Computed values

In7P5As2 (space group C2), 43% unlike-species pairs, C2 ordering / SCAN / computed lowest direct band-gap energy E_dir: 0.604 eV
Hf2ZrTiO8 (space group Pmm2), -2% biaxial strain in the (001) plane / GGA-PBE / unit-cell edge length a: 3.891 Å / lattice parameter b: 6.240 Å / length of lattice vector c: 9.820 Å / density ρ: 4.346 g/cc / mean nearest-neighbor separation: 1.935 Å / shortest Zr–X distance (X in the first shell): 1.959 Å
TiMo2Si6 (space group C222) / GGA-PBE / DOS near EF (about ±0.2 eV): 0.368 states/eV per atom
ordered ScGa0.5Al0.5O3 (space group Cm) / GGA-PBEsol / atomic volume: 10.6 Å3/atom
InTaS2Se2 (space group Pm) / PBE+D3(BJ) (remark: doubtful: the gap is so narrow that the bands may be crossed or inverted) / computed lowest direct band-gap energy E_dir: 0.268 eV
SnGe (space group I-4m2), +1% biaxial strain in the (110) plane, other dimensions held / GFN1-xTB (tight binding) / strain energy per atom: 3.061 meV per atom / mean in-plane stress (negative in compression): 2.247 GPa
diamond cubic elemental silicon / DFT-LDA / computed band gap: 0.49 eV; vs lab value: band gap = 1.12 eV (diamond cubic, 300 K, absorptance spectroscopy with Tauc analysis)
ScGe2SbTe5 (space group P3m1), +0.5% uniaxial strain along [11-20] / rev-vdW-DF2 / hole conductivity effective mass (directional harmonic mean): 0.130 m₀ / strain energy per atom: 0.125 meV per atom / uniaxial tensile stress (negative in compression): 0.295 GPa
Nb2AlC MAX phase (space group P6_3/mmc), under biaxial strain of +0.8% in the (11-20) plane / PET-OMAD-S (machine-learned potential) / atomic volume: 14.5 Å3/atom
ordered Zr0.25Hf0.75O2 (space group C222) / MACE-MPA-0 (machine-learned potential) / shear modulus (VRH average): 42.57 GPa / modulus of elasticity (Hill average): 117.4 GPa / Hill-averaged Poisson ratio: 0.379 / vL (polycrystal): 5.501 km/s / S-wave velocity of the polycrystalline material: 2.426 km/s / Debye temperature from elastic wave velocities: 334.8 K
L12 ScGa3 (space group Pm-3m) / MACE-MPA-0 (machine-learned potential) / vL (polycrystal): 4.860 km/s / S-wave velocity of the polycrystalline material: 2.681 km/s / Debye temperature from elastic wave velocities: 342.2 K
NiBrI, 2D sheet, in the NiClI lattice / WC / magnetic moment: 0.66 μB per atom
ordered Hg0.5Zn0.5Te (space group P3m1) / GGA-PBEsol / wavenumber of the lowest-lying optical phonon at the Brillouin zone centre (negative if imaginary): 21.67 cm⁻¹
Sc2GaN3 (space group Immm) / PET-MAD-S 1.6 (machine-learned potential) / atomic volume: 10.8 Å3/atom
Zr2CoNiSi4 (space group Pm), under biaxial strain of +1.5% in the (001) plane / DFT-LDA / DOS near EF (about ±0.2 eV): 0.351 states/eV per atom
KCrAs2O7 (space group C2) / GGA-PBEsol / unit-cell edge length a: 7.521 Å / lattice parameter b: 8.383 Å / length of lattice vector c: 6.521 Å / density ρ: 3.008 g/cc / mean nearest-neighbor separation: 1.818 Å / β (conventional cell): 108.6 degrees
ordered Cd0.5Hg0.5BeS2 (space group P3m1), uniaxial strain ε = -1.5% along [0001] / PET-OMat-S (machine-learned potential) / strain energy per atom: 1.835 meV per atom / uniaxial tensile stress (negative in compression): -1.894 GPa
Cs2LiBiBr6 (space group Fm-3m), +0.5% uniaxial strain along [111] / GGA-PBEsol / computed band gap: 2.84 eV
fluorite-type PtGa2 (space group Fm-3m) / PET-OMat-S (machine-learned potential) / shear modulus (VRH average): 19.68 GPa / modulus of elasticity (Hill average): 55.13 GPa / single-crystal elastic constant C11: 114.2 GPa / single-crystal elastic constant C12: 81.93 GPa / single-crystal elastic constant C44: 22.46 GPa / Hill-averaged Poisson ratio: 0.401
scandium orthoaluminate (space group R3c) / MACE-MPA-0 (machine-learned potential) / atomic volume: 10.0 Å3/atom; vs lab value: ScAlO3 (Pnma): volume = 9.30 Å³/atom (283 K, diffraction)
BaSrTiSnO6 (space group Pmmm), under 2.5 GPa pressure / r2SCAN meta-GGA / hole conductivity effective mass (directional harmonic mean): 1.184 m₀
ZrP2S6 (space group Fdd2), +2.4% biaxial strain in the (100) plane, other dimensions held / PET-MAD-S 1.6 (machine-learned potential) / strain energy per atom: 4.331 meV per atom / mean in-plane stress (negative in compression): 1.010 GPa
BiSb3Te6, sheet, +3% biaxial strain in its plane / PET-OMat-S (machine-learned potential) / strain energy per atom: 11.73 meV per atom / mean in-plane stress (σxx + σyy)/2 (negative in compression): 1.753 N/m
ordered Zr0.5Ti0.5O2 (space group P-4m2) / r2SCAN meta-GGA / computed lowest direct band-gap energy E_dir: 2.847 eV; vs lab value: Zr0.5Ti0.5O2 (alloy, Pbcn): band gap = 3.65 eV (diffuse reflectance at room temperature)
wurtzite Si0.5Ge0.5 (space group P6_3mc) / GW (G0W0@PBE) / computed band gap: 0.91 eV; vs lab value: Si0.5Ge0.5 (alloy, amorphous): optical gap = 1.45 eV (film, hydrogenated a-Si,Ge:H, about 50 at.% Ge, glow discharge, Tauc plot)
ZnCd3Se4 (space group I-42m), -2.4% uniaxial strain along [110] / HSE06 hybrid DFT / computed band gap: 1.49 eV
ordered W0.5Mo0.5S2 (space group P-6m2), uniaxial strain ε = +1.2% along [11-20] / PBE+D3(BJ) / strain energy per atom: 1.642 meV per atom / uniaxial tensile stress (negative in compression): 2.623 GPa
ordered Co2Hf0.5Zr0.5Si2 (space group C2/m), under biaxial strain of +1% in the (100) plane / GGA-PBE / longest Si–X distance (X = first-shell neighbor): 2.338 Å / strain component in the direction normal to (100): -0.788 %
ordered GaP0.4As0.6 (space group Imm2), uniaxial strain ε = +2% along [010] / GGA-PBEsol / unit-cell edge length a: 3.940 Å / lattice parameter b: 20.08 Å / length of lattice vector c: 5.514 Å / density ρ: 4.836 g/cc / mean nearest-neighbor separation: 2.394 Å / shortest Ga–X distance (X in the first shell): 2.372 Å
LaCo2As2 (space group I4/mmm), in the LaCo2P2 lattice / GGA-PBEsol / magnetic moment: 0.10 μB per atom; vs lab value: LaCo2As2 (I4/mmm): net moment = 0.176 μB/atom (with 1.98 Co atoms per formula unit, at 10 K, from the magnetisation in a field, on a polycrystal)
ReMoO6 (space group P4/mmm), uniaxial strain ε = -2% along [100] / MACE-MPA-0 (machine-learned potential) / atomic volume: 13.7 Å3/atom
Cu2ZnPbS4 (space group I-4) / GGA-PBEsol / formation energy per atom: -0.39 eV per atom